La2Te2S (R-3m, No. 166), +3% biaxial strain in the (0001) plane
functional: PBE0-1/3
computed minimum direct band gap: 3.157 eV

TaZr2TiN2 (Amm2, No. 38)
functional: PET-OMat-S (machine-learned potential)
E_f: -1.2 eV per atom

AlCl3 (C2/c, No. 15), at 2 GPa
functional: rev-vdW-DF2
volume per atom: 22 Å³ per atom
experiment: AlCl3 (C2/m) at ambient pressure: volume = 22.09 Å³/atom (diffraction)

Sc9Al3N2 (P-3m1)
functional: MACE-MPA-0 (machine-learned potential)
minimum optical phonon frequency ω_min at the Γ point (imaginary modes negative): 104.3 cm^-1

PdSBr (C2/m, No. 12), +3% biaxial strain in the (001) plane, other dimensions held
functional: HSE06
computed band gap: 1.4 eV

MoWCoNi2Si4 (C2, No. 5), at 8 GPa
functional: HSE06
density of electronic states g(E) within roughly 0.4 eV on either side of the Fermi level: 0.279 states/eV per atom

Mg2Sc2Pd3Pt9 (Cm, No. 8), Cm order with 33% unlike pairs
functional: PET-OMAD-S (machine-learned potential)
E_f: -0.8 eV per atom

Sr5Ba (P4/mmm)
functional: PBEsol+D3(BJ)
density of electronic states g(E) within roughly 0.2 eV on either side of the Fermi level: 1.102 states/eV per atom

Fe2Pt2Ni5 (C2/m)
functional: MACE-MPA-0 (machine-learned potential)
modulus of rigidity (Hill average): 79.95 GPa
polycrystalline Young's modulus (Hill): 211.6 GPa
ν_VRH: 0.323
isotropic aggregate VP: 5.083 km/s
isotropic aggregate VS: 2.599 km/s
Debye temperature from elastic constants: 374.5 K

Ag2HgGeSe4 (Pmn21, No. 31)
functional: r²SCAN
E_f: -0.3 eV per atom

C6H12N2O4Sn (C2/c, No. 15)
functional: HSE06
remark: doubtful
effective mass of electrons: 7.39 m₀

RhGe2 (Fm-3m, No. 225)
functional: LDA
minimum optical phonon frequency ω_min at the Γ point (imaginary modes negative): 177.9 cm^-1

PdSnF6 (R-3m), on the lattice of PdPbF6
functional: r²SCAN
second-order elastic constant C11: 30.47 GPa
second-order elastic constant C12: 80.05 GPa
second-order elastic constant C13: 47.48 GPa
second-order elastic constant C33: 132.4 GPa
second-order elastic constant C44: 18.57 GPa

ZnGaF5 (Immm, No. 71), +3% uniaxial strain along [100]
functional: PBEsol
volume per atom: 13 Å³ per atom

NbRu (P4/nmm, No. 129)
functional: MS-B86bl
density of electronic states g(E) within roughly 0.2 eV on either side of the Fermi level: 0.934 states/eV per atom

AuSnBi (R-3m, No. 166)
functional: rVV10
density of electronic states g(E) within roughly 0.2 eV on either side of the Fermi level: 0.457 states/eV per atom
modulus of rigidity (Hill average): 9.60 GPa
polycrystalline Young's modulus (Hill): 27.32 GPa
second-order elastic constant C11: 73.00 GPa
second-order elastic constant C12: 54.61 GPa
second-order elastic constant C13: 54.83 GPa

CuPd2In2 (P-3m1, No. 164)
functional: MACE-MPA-0 (machine-learned potential)
volume per atom: 19 Å³ per atom

AcRuCoO6 (P312, No. 149), -2% biaxial strain in the (10-10) plane
functional: r²SCAN
net magnetization: 0.2 Bohr magnetons per atom

CaYB2O6 (R-3, No. 148)
functional: r²SCAN
remark: doubtful: the average over energy may be far from the value at the Fermi level itself, and can even change the other way
density of electronic states g(E) within roughly 0.2 eV on either side of the Fermi level: 0.710 states/eV per atom

Fe2Co5Ni2Si (P4/mmm, No. 123)
functional: r²SCAN
remark: doubtful: it includes the strain energy of another functional's geometry
E_f: 0.3 eV per atom

Ta2MoSiC4 (P3m1, No. 156)
functional: MACE-MPA-0 (machine-learned potential)
minimum optical phonon frequency ω_min at the Γ point (imaginary modes negative): 43.98 cm^-1

GeSc2Te4 (I-4, No. 82)
functional: LDA
remark: doubtful: it includes the strain energy of another functional's geometry
E_f: -0.5 eV per atom

InGaSeTe (R3m, No. 160)
functional: rVV10
E_f: -0.4 eV per atom

MnFe3PtNi (Pmm2, No. 25), at 2.5 GPa
functional: HSE06
remark: doubtful
volume per atom: 13 Å³ per atom